DFT results

When BiTa7O19 (P6322) is calculated with r2SCAN meta-GGA, the clamped-ion dielectric permittivity ε(∞) is 5.45, the ionic part of the relative permittivity is 49.6, the refractive index (RI) is 2.34, the birefringence is 0.046, the normal-incidence reflectivity from ε_∞ is 0.160 and the electronic polarisability is 48.3 Å³ per formula unit.
We ran r2SCAN meta-GGA on the manganese carbide Mn₂C (Pnnm, no. 58) and found that its centroid of the Mn-projected phonon DOS is 232 1/cm and its centroid of the C-projected phonon DOS is 557 1/cm.
We ran r2SCAN with spin–orbit coupling on hole transport in CsClO₃ (R3m, no. 160) and found that its Seebeck coefficient at room temperature and a carrier concentration of 1e+18 cm⁻³ is 674 uV/K, its Seebeck coefficient at room temperature and a carrier concentration of 1e+19 cm⁻³ is 476 uV/K, its Seebeck coefficient at room temperature and a carrier concentration of 1e+20 cm⁻³ is 282 uV/K and its Seebeck coefficient at room temperature and a carrier concentration of 1e+21 cm⁻³ is 113 uV/K.
When the rubidium barium molybdenum oxide Rb₂BaMo₂O₈ (R3̄m, no. 166) is calculated with r2SCAN meta-GGA (remark: has imaginary modes), the phonon ω_min (imaginary modes negative) is -48 1/cm, the high-frequency edge of the phonon DOS is 931 1/cm and the zone-center wavenumber ν_LO of the highest longitudinal mode is 931 1/cm.
When D022 Ni₃Ta (I4/mmm, no. 139) is calculated with r2SCAN meta-GGA, the maximum phonon energy is 34 meV.
We ran r2SCAN meta-GGA on Sr3P14 (P21/c) (at 600 K) and found that its median mean free path of heat carriers is 2.6 nm, its median v_g of heat-carrying phonons is 1.5 km/s and its median heat-carrier lifetime is 1.8 ps.
We ran HSE06 with spin–orbit coupling on the potassium copper thorium sulfide K₂Cu₂ThS₄ (C2/m, no. 12) and found that its intrinsic thermopower at 900 K with a scattering rate proportional to the density of states is -536 uV/K.
When the barium titanium oxide Ba₄Ti₃O₁₀ (Fmm2, no. 42) (at 300 K) is calculated with r2SCAN meta-GGA, the κ_ph is 3.5 W m-1 K-1, the lattice thermal conductivity without isotope scattering is 3.5 W m-1 K-1, the phonon thermal conductivity for a grain size of 100 nm is 2.5 W m-1 K-1, the thermal diffusivity due to phonons is 1.4 mm²/s, the constant-volume heat capacity is 2.43 MJ/(m³ K) and the heat-capacity-weighted anharmonic linewidth (% of frequency) is 4.2.
We ran HSE06 with spin–orbit coupling on Ga3AlSb4 (P-43m) and found that its intrinsic thermopower at 600 K is -267 uV/K and its intrinsic thermopower at 900 K is -204 uV/K.
We ran r2SCAN meta-GGA on the barium palladium platinum oxide Ba₂PdPtO₆ (P3̄m1, no. 164) (remark: has imaginary modes; without LO-TO splitting) and found that its highest-frequency Γ mode without LO–TO splitting is 603 1/cm.
We ran r2SCAN meta-GGA on Ca3WO6 (R-3) and found that its V/N is 13.9 A^3/atom. Experimentally, Ca3WO6 (P21/c) has a volume of 12.91 Å³/atom (diffraction).
When the Pr-Cu-Al compound PrCu₄Al₈ (I4/mmm, no. 139) is calculated with r2SCAN meta-GGA, the plasma frequency along the a axis is 4.4 eV and the ω_p (E ∥ c) is 4.7 eV.